compound & symmetry & case & functional & remark & result & expt. \\
\hline
alpha-Si3N4 & P31c & (10-10)-plane biaxial strain: -1.5% & DFT (r2SCAN) & - & mean electronic relative permittivity 4.011 & unstrained Si3N4 (amorphous): electronic permittivity = 4.2 \\
O1 Sn1 & Pmn2_1 & - & r2SCAN+rVV10 & - & lowest optical phonon at the zone centre (negative if imaginary) 103.2 cm⁻¹ & - \\
C1 N3 Nb1 Ta3 & Cm & at 3 GPa & DFT-PBE & - & volume 13 Å³/atom & - \\
ordered TlCl0.5Br0.5 & P4/mmm & - & MACE-MPA-0 (machine-learned potential) & - & volume 32 Å³/atom & - \\
Ge2 Hf1 Ni2 Pd1 & P4mm & - & DFT-PBEsol & - & formation energy -0.5 eV/atom & - \\
Ca1 O6 Pb1 Ti1 Zr1 & Pmm2 & - & DFT-PBE & - & hole mass (harmonic mean over directions) 0.525 m_e & - \\
Co2 Fe3 Mn1 & P4/mmm & - & DFT-PBE & - & calculated band gap 0.0 eV & - \\
O3 Si1 Zn1 & Imm2 & -1.2% strain applied along the [100] axis & SevenNet-l3i5+D3(BJ) (machine-learned potential) & - & energy relative to the unstrained cell 1.508 meV/atom; uniaxial stress, positive in tension -4.583 GPa & - \\
ScGa2AlO6 & R3 & R3 order with 50% unlike pairs & DFT-PBE & - & formation energy -2.5 eV/atom & - \\
Sc4CdAs4S & R3m & - & PET-OMat-S+D3(BJ) (machine-learned potential) & - & volume 27 Å³/atom & - \\
HgSnSeTe & R3m & - & SevenNet-l3i5 (machine-learned potential) & - & formation energy -0.2 eV/atom & - \\
ordered Zr0.5Ti0.5GeSi & F222 & - & LAK & - & density of states within about 0.2 eV of the Fermi level 0.331 states/eV per atom & - \\
Ge2 Sr1 Zn2 & I4/mmm & at 1.5 GPa & r2SCAN+D3(BJ) & - & calculated band gap 0.0 eV & Ge2 Sr1 Zn2 (I4/mmm) at ambient pressure: band gap = 0 eV (metallic, no gap) \\
Cd1 Mo1 O6 Se1 & - & 2D sheet, strained -3% along both in-plane axes & DFT-PBEsol & doubtful & hole mass (harmonic mean over directions) 3.459 m_e & - \\
ordered W0.75Mo0.25Se2 & P-6m2 & (0001)-plane biaxial strain: -3%, cell clamped out of plane & GFN1-xTB (tight binding) & - & hole mass (harmonic mean over directions) 0.955 m_e; energy relative to the unstrained cell 21.72 meV/atom; mean in-plane stress, positive in tension -6.492 GPa & - \\
B1 InSe & - & - & PBE+D3(BJ) & - & volume 25 Å³/atom & - \\
Re2S3Se & - & sheet & DFT-PBEsol & - & mean distance to the nearest neighbour 2.400 Å; height between the outermost atoms 3.407 Å; lattice constant a 3.027 Å; lattice constant b 5.693 Å; mean distance from the Re site to its 6 nearest neighbours 2.431 Å & - \\
Cr1 Cs2 Cu1 F6 & I4/mmm & - & PBE+U & - & volume 18 Å³/atom & - \\
As3 Li2 & C2/m & at the lattice parameters of Li2P3 & DFT-PBE & - & mean distance to the nearest neighbour 2.337 Å; mean distance from the As site to its first shell of neighbours 2.384 Å & - \\
Mg1 N2 Sn1 & P3m1 & - & DFT-PBEsol & - & formation energy -0.3 eV/atom & - \\
K1 La1 O6 Sn2 & P4/mmm & - & DFT-PBEsol & - & calculated band gap 1.5 eV & - \\
ordered In0.5Ga0.5Se0.25Te0.75 & Fmm2 & (100)-plane biaxial strain: +3% & r2SCAN+rVV10 & - & hole mass (harmonic mean over directions) 0.426 m_e & - \\
Cu1 Ga1 Mn6 N2 & Fm-3m & - & DFT (LDA) & doubtful & magnetic moment 0.4 μB/atom & - \\
ordered Hg0.5Zn0.5S0.5Te0.5 & R3m & - & SevenNet-0 (machine-learned potential) & - & shear modulus (Hill average) 8.70 GPa; Young's modulus (Hill average) 24.37 GPa; elastic constant C11 50.82 GPa; elastic constant C12 31.15 GPa; elastic constant C13 33.03 GPa; elastic constant C33 77.16 GPa & - \\